PET-OMAD-S (machine-learned potential) run on rhombohedral TaSi₅C₆ in R3 finished: formation energy = -0.07 eV per atom
PBE+D3(BJ) run on trigonal V₃ReS₆Se₂ in P3m1 finished: formation energy = -0.79 eV per atom
MACE-MPA-0 (machine-learned potential) run on trigonal Tl₂CuInCl₆ in P3̄m1 finished: formation energy = -1.02 eV per atom
MACE-MPA-0 (machine-learned potential) run on tetragonal ZrTaCSi in P4/mmm finished: formation energy = -0.24 eV per atom
PBEsol run on MgMnO2 in P3m1 (remark: not the ground state) finished: formation energy = -2.07 eV per atom
SevenNet-l3i5+D3(BJ) (machine-learned potential) run on rhombohedral HfSiO₄ in R3̄m finished: formation energy = -2.87 eV per atom [observed: HfSiO4 (hafnon (zircon structure), I41/amd): formation enthalpy -2050.6 kJ/mol, or -3.5422 eV/atom (298 K, drop solution calorimetry)]
LAK run on trigonal WMoAl₁₀ in P312 (remark: doubtful: it includes the strain energy of another functional's geometry) finished: formation energy = -0.23 eV per atom
PBE run on HoCo4B in P6/mmm finished: formation energy = -0.31 eV per atom
PBE run on Ge2Sc2Te5 in Cm finished: formation energy = -0.68 eV per atom
PBEsol run on MgZnV2F10 in C2 finished: formation energy = -2.83 eV per atom
LDA run on Ga3V3N8 in P-6 finished: formation energy = -0.78 eV per atom
PBEsol run on monoclinic Zn₄SSe₃ in Pm finished: formation energy = -0.69 eV per atom
PBEsol run on δ-TaN finished: formation energy = -1.04 eV per atom [observed: TaN (phase not stated): formation enthalpy -58.2 kcal/mol (298 K)]
r²SCAN run on tetragonal Mn₂HgPb in P4/mmm (remark: not the ground state; doubtful: it includes the strain energy of another functional's geometry) finished: formation energy = 0.17 eV per atom
rev-vdW-DF2 run on GeBi2Sb2Se7 in P-3m1 finished: formation energy = -0.31 eV per atom
SevenNet-0 (machine-learned potential) run on orthorhombic Pb₂ZrHfO₆ in Pmm2 finished: formation energy = -2.53 eV per atom
MACE-MPA-0 (machine-learned potential) run on cubic LaH₂ finished: formation energy = -0.71 eV per atom [observed: formation enthalpy -208 kJ/mol (298 K)]
PET-OMat-S (machine-learned potential) run on TlGaTi2S6 in Pmm2 (remark: doubtful: it relaxed to a cell whose proportions differ from the given one's by over 8%) finished: formation energy = -0.79 eV per atom
r²SCAN run on cubic ZrCo₂ in Fd3̄m (remark: doubtful: it includes the strain energy of another functional's geometry) finished: formation energy = -0.16 eV per atom [observed: formation enthalpy -107 kJ/mol (298 K, direct synthesis calorimetry)]
PBE run on monoclinic Sr₄AlTaO₈ in C2/m finished: formation energy = -2.96 eV per atom
PET-OMAD-S (machine-learned potential) run on monoclinic HfTaTi₂Si₄ in Pm finished: formation energy = -0.79 eV per atom
PBEsol run on trigonal CoAuCu in P3m1 finished: formation energy = 0.24 eV per atom
PBEsol run on tetragonal ScInAlN₃ in I4mm finished: formation energy = -0.96 eV per atom
PBE run on Ru2Ni in P-62m finished: formation energy = 0.11 eV per atom
r²SCAN run on tetragonal RbLiAu₂ in P4/mmm (remark: doubtful: it includes the strain energy of another functional's geometry) finished: formation energy = -0.30 eV per atom
PET-OMat-S (machine-learned potential) run on cubic ReMn₂Sn in Fm3̄m finished: formation energy = 0.28 eV per atom
LDA run on Ge7C in P3m1 (remark: doubtful: it includes the strain energy of another functional's geometry) finished: formation energy = 0.36 eV per atom
MACE-MPA-0 (machine-learned potential) run on rhombohedral GeSiC₂ in R3m finished: formation energy = 0.27 eV per atom
PBE run on rhombohedral Mg₈Pt₃Ni₃Si₂ in R32 finished: formation energy = -0.49 eV per atom
MACE-MPA-0 (machine-learned potential) run on PbRu2SnO6 in P4/mmm finished: formation energy = -1.01 eV per atom
rev-vdW-DF2 run on B8N7P in Fmm2 finished: formation energy = -0.93 eV per atom
r²SCAN run on cubic Laves phase SrPd2 in Fd-3m finished: formation energy = -0.67 eV per atom